Calculated properties

Sr$_3$CaFe$_4$O$_{12}$ (space group Amm2, No. 38), neutral strontium-site vacancy (site 3 of 3), 40-atom supercell | GGA-PBEsol | density of electronic states g(E) within roughly 0.4 eV on either side of the Fermi level 0.296 states/eV per atom | spin polarisation near the Fermi level -19.44 % | largest local magnetic moment (spin contribution) 2.519 μ_B
Na$_4$RuH$_6$ (space group R$\bar{3}$c, No. 167), iron-on-ruthenium substitution, 1 out of 4 | r²SCAN | computed largest spacing between adjacent energy levels near the Fermi level 1.749 eV | computed electronic gap between occupied and empty levels 1.749 eV
Hf$_6$InSb (space group Pm$\bar{3}$, No. 200), bismuth-on-antimony substitution, 1 out of 4 | r²SCAN | lattice constant a 5.570 Å | average nearest-neighbor distance at the 12-coordinate dopant site 3.162 Å | relative variation of the volume per atom 0.630 %
Ag$_2$GeTe$_3$ (space group Cc, No. 9), (010) face, 6.7-Å-thick slab | mBEEF (remark: doubtful: it includes the strain energy of another functional's geometry) | specific surface energy 0.27 J/m2
Bi2Sb4SeTe8 (space group Cm) | HSE06+D3 | computed lowest direct bandgap 0.635 eV
Sc$_2$Pd$_2$Pt$_2$Zn$_3$ (space group Cm, No. 8) | PET-OMat-S (machine-learned potential) | ΔE$_f$ -0.80 eV atom⁻¹
InAl3N4 (space group P21), P substituting for N (site 1 of 4), 1 in 16 | PET-OMat-S (machine-learned potential) | substitution energy E$_{sub}$ 2.64 eV
Hf$_2$VSe$_6$ (space group R$\bar{3}$, No. 148) | PBEsol+DMFT | largest paramagnetic-state d-shell local moment at long times 1.337 μ_B | instantaneous d-shell moment (maximum over sites) 2.088 μ_B | quasiparticle mass enhancement factor m*/m$_b$ 2.189
ScTa$_2$Ru (space group Immm, No. 71), (010) face, 4.5-Å-thick slab | PET-OMat-S (machine-learned potential) | specific surface energy 1.91 J/m2
ThCs2I6 (space group P-3m1), (10-10) face, 21.7 Å film | HSE | average nearest-neighbor distance 3.282 Å | vertical distance between the film's topmost and bottommost nuclei 19.94 Å | closest atom–atom distance 3.035 Å
V$_6$PtIn (space group Pm$\bar{3}$, No. 200), gold-on-platinum substitution, 1 out of 4 | PET-OMAD-S (machine-learned potential) | substitution energy E$_{sub}$ 1.39 eV
kotulskite (palladium monotelluride) (space group P6$_3$/mmc, No. 194), (10$\bar{1}$0) face, 3.6-Å-thick slab | HSE (remark: doubtful: it includes the strain energy of another functional's geometry) | specific surface energy 0.26 J/m2
SrSnF6 (space group P312), neutral F vacancy, 24-atom cell, from the pure elements | SevenNet-l3i5 (machine-learned potential) | defect formation energy 4.54 eV
Zn$_4$Ga$_5$Al$_2$ (space group C2/m, No. 12), (100) face, 10.4-Å-thick slab | r²SCAN (remark: doubtful: it includes the strain energy of another functional's geometry) | specific surface energy 0.47 J/m2
AuO (space group C2/c), (001) surface, 5.1 Å film | mBEEF | computed bandgap energy 0.27 eV
HfPt$_2$S$_3$Se$_3$ (space group P3m1, No. 156), bismuth-on-selenium substitution (site 2 of 3), 1 out of 12 | GGA-PBEsol (remark: doubtful: it includes the strain energy of another functional's geometry) | substitution energy E$_{sub}$ 2.43 eV
H$_2$HgNCl (space group Pmma, No. 51), neutral nitrogen interstitial, pure-element reservoirs, 40-atom supercell | HSE06+D3(BJ) (remark: doubtful: it includes the strain energy of another functional's geometry) | defect formation energy 2.43 eV
VPd7 (space group I4/mmm) | SevenNet-l3i5 (machine-learned potential) | elastic stiffness constant C$_{44}$ 78.29 GPa | isotropic Poisson ratio (VRH) 0.354 | longitudinal sound speed in the polycrystalline material 4.594 km s⁻¹ | transverse elastic wave velocity in the polycrystal 2.186 km s⁻¹ | Debye temperature derived from elastic moduli 295.7 K
CrAl (space group Pnma, No. 62) | BLYP (remark: doubtful) | largest local magnetic moment (spin contribution) 0.068 μ_B
Nb$_3$W$_2$Mo$_4$ (space group P$\bar{3}$m1, No. 164) | r²SCAN+SOC (remark: doubtful) | density of electronic states g(E) within roughly 0.2 eV on either side of the Fermi level 0.509 states/eV per atom
MgAu$_5$As (space group P4/mmm, No. 123), neutral gold-site vacancy (10-fold site), pure-element reservoirs, 28-atom supercell | DFT-LDA (remark: doubtful: it includes the strain energy of another functional's geometry) | defect formation energy 0.91 eV
VWTaC$_3$ (space group P3m1, No. 156), (11$\bar{2}$0) face, 9.2-Å-thick slab | GGA-PBEsol | specific surface energy 3.04 J/m2
CdHfF$_6$, (001) slab, thickness ≈ 8 Å, Br substituted for the outermost F | GGA-PBEsol | computed lowest direct bandgap 3.036 eV
iron (space group Fm$\bar{3}$m, No. 225), (001) face, 3.4-Å-thick slab | GGA-PBEsol | work function φ 4.86 eV [measured: Fe (Im-3m): work function = 4.67 eV ((001) face)]